Simulation summary

r2SCAN predicts that YIrTe (F-43m, #216) has a theoretical band gap Eg of 0.00 eV.
PBE with spin-orbit coupling, by independent particles and with the shift to HSE06's gap, at long wavelengths gives YBi2O4Cl (P4/mmm, #123) (gap: HSE06, wavelength: 589, thickness: 500) a static refractive index (independent-particle approximation with spin-orbit coupling) of 2.32 and a Δn(ω→0) (IPA+SOC) of 0.131.
r2SCAN+rVV10 gives 4Hb-TaS2 (P63/mmc) a density of 7.05 g/cc, an E_hull (compound itself excluded from the hull) of 11 meV atom⁻¹, an E_coh per atom of 6.03 eV atom⁻¹ and a DOS(EF) of 0.52 per eV per atom. When TaS2 (hexagonal, P63/mmc) is measured, the density is 6.86 g/cm³. When TaS2 (phase not stated) is measured, the cohesive energy is 5.87 eV per atom.
G₀W₀@r2SCAN (with r2SCAN's spin-orbit coupling added) gives demicheleite-(Br) (BiSBr) (Pnma, #62) a theoretical lowest direct energy gap at the G0W0 level including spin–orbit interaction of 2.30 eV and a theoretical minimum direct gap minus fundamental gap from G0W0 with spin-orbit coupling of 0.05 eV.
r2SCAN+rVV10 predicts that ScInTe2 (R-3m, #166) has a total magnetic moment per atom of 0.00 μ_B/atom.
r2SCAN gives cubic CsCdBr3 an E_form of -1.48 eV atom⁻¹. When CsCdBr3 (P63/mmc) is measured, the formation enthalpy is -743 kJ/mol (powder, 298.1 K, solution calorimetry).
r2SCAN+rVV10 predicts that BaIn4 (I4/mmm, #139) has a fraction of incident solar radiation absorbed by a flat surface of 37 %, a plasmonic figure of merit −ε′/ε″ at 633 nm of 0.01, a reflectivity at 633 nm of 58 %, a luminous transmittance in daylight (10 nm film) of 16 % and a variation of reflectance R with polarisation at 633 nm of 1 points.
r2SCAN+rVV10 gives CsIBrF (P4mm, #99) a density of 4.27 g/cc, an E_hull (compound itself excluded from the hull) of 51 meV atom⁻¹ and an E_coh per atom of 2.70 eV atom⁻¹.
r2SCAN+rVV10 predicts that Ag6O (P-3m1) has an average volume per atom of 15.6 Å³/atom.
r2SCAN gives CuAl (P213, #198) an E_form of -0.17 eV atom⁻¹. When CuAl (η2, C2/m) is measured, the formation enthalpy is -39.9 kJ/mol.
r2SCAN predicts that KCa4(BO3)3 (Amm2, #38) has an E_form of -3.00 eV atom⁻¹.
r2SCAN, from the Fermi surface predicts that In5Sn3 (Cmcm, #63) has a mean plasma energy ħω_p of 3.83 eV.